Formula & Symmetry & System & measured & Method & Volume [Å³/atom] \\
\hline
hexagonal Co2Al5 & P6_3/mmc & +1.6% (0001) biaxial strain & unstrained Co2Al5 (P63/mmc): volume 13.67 Å³/atom (diffraction) & PBEsol & 13.8 \\
monoclinic ordered Sn0.25Ge0.25Si0.5O2 & Pm & - & - & r2SCAN & 9.2 \\
orthorhombic ZrSnSi2O8 & Immm & - & - & CHGNet 0.3.0 (machine-learned potential) & 10.4 \\
orthorhombic VW3 & Cmmm & +0.5% (001) biaxial strain & - & PBEsol & 15.1 \\
orthorhombic CaSi6N8 & Imm2 & - & - & PET-MAD-S 1.6 (machine-learned potential) & 11.7 \\
trigonal ordered Hg0.5Zn0.5S & P3m1 & uniaxial strain ∥ [11-20]: +1.5% & - & PBEsol & 22.3 \\
orthorhombic ZrSn2SiO8 & Cmm2 & - & - & MACE-MPA-0 (machine-learned potential) & 11.5 \\
hexagonal Zr5CuPb3 & P6_3/mcm & +1% (10-10) biaxial strain & - & EAM (force field) & 26.1 \\
Na2Zn2O3 & P43212 & +1% biaxial strain in the (100) plane & unstrained Na2Zn2O3 (P21/c): volume 12.91 Å³/atom (diffraction) & PET-OMat-S+D3(BJ) (machine-learned potential) & 13.0 \\
K2ClBr & R-3m & +1.6% biaxial strain in the (0001) plane & - & MACE-MPA-0 (machine-learned potential) & 35.7 \\
tetragonal BaSrOSe & P4/mmm & at 6 gigapascals & - & PBEsol & 24.2 \\
orthorhombic KNbO3 & - & initial structure: Pm & volume 12.94 Å³/atom (diffraction) & MACE-MPA-0 (machine-learned potential) & 13.7 \\